| crystal | symmetry | system | functional | volume [Å³/atom] | experiment |
|---|---|---|---|---|---|
| Al2SeS | P-6m2 | - | PBE+D3(BJ) | 23 | - |
| As3GaIn3Sb | R3m, #160 | -1% biaxial strain parallel to (0001) | PBE | 29 | - |
| Al5AsN2Sb2 | C2, #5 | - | PBEsol | 18 | - |
| Mg5Zn3S8 (magnesium zinc sulfide) | R3m, #160 | - | MACE-MPA-0 (machine-learned potential) | 17 | - |
| Ba2SnPbO6 | P4/mmm | at 12 GPa | BLYP | 15 | - |
| C3Si2Ta | P3m1, #156 | - | PBE | 12 | - |
| Ti5VC6 (titanium vanadium carbide) | C2/m, #12 | - | r2SCAN | 10 | - |
| C3NTi4 | Pm-3m, #221 | uniaxially strained by +1.5% along [001] | GFN1-xTB (tight binding) | 10 | - |
| LaTiSi2 (lanthanum titanium silicide) | Pmn21, #31 | -0.5% biaxial strain parallel to (001) | PBEsol | 19 | - |
| CNTaZr | P3m1, #156 | uniaxially strained by +1.2% along [1-100] | PET-OMat-S (machine-learned potential) | 12 | - |
| cubic BiK3 | - | - | revPBE+D3(BJ) | 39 | BiK3 (P63/mmc): volume 45.17 Å³/atom (diffraction) |
| HfNbC2 (hafnium niobium carbide) | P4/mmm, #123 | - | PBE | 12 | - |